DFT results

AgAuZn2 (Fm-3m) by r²SCAN => resistivity at 300 K 6.6 μΩ cm
α-PbO2-type SnO2 (Pbcn), +1.6% biaxial strain in the (001) plane by PBEsol => computed band gap 1.07 eV [measured: SnO2 (Pbcn): band gap = 3.74 eV (film, optical transmission)]
ordered Sr0.5Ca0.5Sc2O4 (F-43m), biaxially strained by +1.5% in the (110) plane by r²SCAN => volume 14.0 Å³/atom
Hf4InRh (P4/mmm) by rev-vdW-DF2 => formation energy -0.45 eV/atom
K2LiSb (R3m) by r2SCAN+D3(BJ) => computed band gap 1.34 eV
Cu2InPd2Sn (I4mm), biaxially strained by +1.6% in the (110) plane by r²SCAN => volume 16.9 Å³/atom
yttrium fluoroselenide (YSeF) (P63mc), fixed BiSeF cell by PBEsol => computed smallest direct gap 2.805 eV
HgGa2PbBr4 (C2/m) by evGW0@r2SCAN => computed smallest direct gap 3.039 eV
ordered MgSi0.5Ge0.5As2 (I-4) by r2SCAN+rVV10 => volume 23.8 Å³/atom
In2N4ScY (P4mm), biaxially strained by +2% in the (001) plane by HISS => computed smallest direct gap 2.361 eV, energy relative to the unstrained cell 9.266 meV/atom, mean in-plane stress, positive in tension 5.637 GPa
Mg3Cu2 (P-3m1) by PBEsol (remark: without LO-TO splitting) => highest zone-center phonon 289 cm-1
Ca2O6Os (P-3) by r²SCAN => volume 11.7 Å³/atom
BaMnN3 (Cmcm) by PBEsol => volume 14.3 Å³/atom
PbCdSe2 (Pmc21) by MGGAC => computed band gap 1.77 eV
AsAuKRb (Ama2), pressurized to 1.5 GPa by r²SCAN => lattice constant a 6.187 Å, lattice constant b 7.618 Å, lattice constant c 9.993 Å, density 5.590 g/cm³, mean distance to the nearest neighbour 2.940 Å, shortest distance from Au to its first shell of neighbours 2.499 Å
zincblende Si0.5Ge0.5 (F-43m) by LAK => computed smallest direct gap 2.247 eV
Au5V (Amm2) by HSE06 => magnetic moment 0.49 μB/atom
alpha-nitrogen (N), pressurized to 1 GPa by HSE06+D3 (remark: doubtful: two programs disagree under rVV10) => lattice constant a 5.286 Å, shortest distance from N to its first shell of neighbours 1.101 Å, longest distance from N to its first shell of neighbours 1.101 Å, change in volume -13.41 % [measured: N (α, Pa-3) at ambient pressure: a = 5.661 Å (below -237.6 °C)]
Cl6NaV (R-3) by r²SCAN (remark: doubtful) => hole mass (harmonic mean over directions) 2.852 m_e
CaAuInGa (C2/m) by r²SCAN => density of states within about 0.2 eV of the Fermi level 0.293 states/eV per atom
AgLa5S8 (I-4) by SCAN (remark: doubtful: it includes the strain energy of another functional's geometry) => formation energy -2.26 eV/atom
SiSn (Cm), at 3 GPa by LDA (remark: without LO-TO splitting) => highest zone-center phonon 486 cm-1
ordered In0.25Ga0.75P0.25Sb0.25As0.5 (Pmm2) by PET-MAD-S 1.6 (machine-learned potential) => volume 24.9 Å³/atom
Sc3InN4 (Pm-3m), at 5 GPa by MGGAC => computed smallest direct gap 1.362 eV